First-principles data

With AFQMC on the volume (with the RPA's size correction), we obtain for monocalcium aluminate (#20) an AFQMC equilibrium volume of 13.11 Å^3/atom, a volume correction ΔV/V from AFQMC of 1.2 % and a bulk modulus K calculated with AFQMC of 88.5 GPa. Experimentally, CaAl2O4 (P21/c) has a volume of 12.76 Å³/atom (diffraction). With r2SCAN+U, we obtain for perovskite VRbF3 a largest local moment of 2.28 μ_B, a saturation magnetic polarisation Js of 0.00 T and an energy by which FM order is favored over the best competing order of -32 meV per magnetic atom. With r²SCAN, we obtain for Sc2OSe2 (#62) a modulus of elasticity in shear of 35 GPa and an elastic modulus of 93 GPa. With r²SCAN, we obtain for GaNbZr (#194) a formation energy from the elements of -0.5 eV per atom. Calculations on ZnTi2B2 (#65) with r²SCAN yield a magnetic moment of 0.0 μB/atom. Calculations on HgMgSi2P4 (#82) with HSE yield a theoretical band gap Eg of 2.2 eV. With r2SCAN, initial state alone, we obtain for dicobalt boride (#140) (element: Co) a mean initial-state Co 2p3/2 core-level binding energy of 778.98 eV and a span of 2p3/2 core-level energies over all cobalt sites without final-state effects of 0.00 eV. Calculations on CrTeCl (Pmmn) with HSE yield a theoretical band gap Eg of 0.0 eV. Calculations on NiCu2SiO5 (#12) with r2SCAN+U yield a bulk modulus B of 117 GPa. Calculations on Ru7Ta (#187) with r²SCAN yield a modulus of elasticity in shear of 162.4 GPa and an elastic modulus of 415 GPa. With r²SCAN, we obtain for GaV4C3 (#194) a modulus of elasticity in shear of 174 GPa and an elastic modulus of 420 GPa. With r²SCAN, we obtain for Ti4MgN5 (#71) a volume of 10 Å^3/atom. Calculations on the (111) face of GaSc2As (#63) with r²SCAN yield a WF of 4.0 eV. Calculations on CaMgS2 (R-3m) with diffusion Monte Carlo on cohesion (with LDA's fixed nodes, against r2SCAN) yield a DMC correction to E_coh of -0.11 eV per atom. With HSE, we obtain for Al2Hg3Se6 (#146) a theoretical band gap Eg of 1.4 eV. With r2SCAN+rVV10, we obtain for α-zinc metaphosphate (#15) a volume of 11 Å^3/atom. Experiment gives it a volume of 11.31 Å³/atom (diffraction). Calculations on VNbBa2O6 (#139) with r²SCAN yield a largest local moment of 1.42 μ_B, a saturation magnetic polarisation Js of 0.00 T, an absolute value of the spin polarization at EF of 0.00 % and an energy by which FM order is favored over the best competing order of -26 meV per magnetic atom. With r2SCAN+U, we obtain for Mo3Ba4O10 (#139) a volume of 15 Å^3/atom. With HSE, we obtain for Ca2NI (#166) a theoretical minimum direct energy gap of 3.46 eV and a theoretical band gap with SOC of 3.14 eV. With r²SCAN, we obtain for the (110) face of TiNi4GeO8 (#216) a surface energy of 1.7 J/m2. With PBEsol+DMFT at 600 K with a fixed double counting, paramagnetic, we obtain for Co8Fe (#139) (double counting: fixed, bands: pbesol, kelvin: 600) a charge gap of the paramagnetic DMFT solution of 0.0 eV, a largest long-lived local moment along one axis in paramagnetic DMFT of 2.32 μ_B and a largest instantaneous local magnetic moment along one axis from DMFT of 2.64 μ_B. Calculations on beta-tellurium trioxide with r2SCAN+rVV10 yield a bulk modulus B of 119 GPa. Calculations on Ni12BaB6 (#166) with r²SCAN yield a magnetic moment of 0.0 μB/atom. Calculations on Pt6Ca2Si3 (#189) with r²SCAN yield a formation energy from the elements of -0.9 eV per atom.